| Crystal | Symmetry | Case | Functional | Result | experiment |
|---|---|---|---|---|---|
| PbBe3O4 | P-62c, No. 190 | - | GGA-PBE | theoretical smallest direct gap 3.466 eV | - |
| Zn2GeTe3 | P3m1 | - | rev-vdW-DF2 | mean atomic volume 31.7 Å³ per atom | - |
| ScAlN2 | R3m | - | HSE | theoretical smallest direct gap 4.416 eV | - |
| 2H-AlP | - | +3% axial strain along [1-100] at fixed cross-section | GGA-PBEsol | theoretical bandgap 1.64 eV | unstrained AlP (F-43m): band gap 2.5 eV (4 K, excitonic edge of the indirect gap) |